DFT results

[r2SCAN] Mn3P [I-4, no. 82] (remark: doubtful): volume per atom = 12.9 Å³ per atom; vs lab value: volume 12.13 Å³/atom (diffraction)
[MS0] calcium metagermanate(001) surface [C2/c, no. 15], 5.4 Å thick film: E_vac − E_VBM = 6.06 eV
[r2SCAN] A15 Ta3Sn: crystal density = 14.76 g/cm^3, nearest-neighbor distance averaged over all atoms = 2.728 Å, cell length a = 5.300 Å, mean separation ⟨d⟩ between tantalum and its 14 closest neighbors = 3.080 Å; vs lab value: a = 5.278 Å (beta-W type, polycrystal, X-ray diffraction)
[EAM (force field)] WFe2Al [P4/mmm, no. 123]: C44 = 75.56 GPa, Poisson's ratio (Hill) = 0.315, vL (polycrystal) = 4.801 km/s, polycrystalline shear wave velocity = 2.497 km/s, Debye temperature from elastic constants = 348.0 K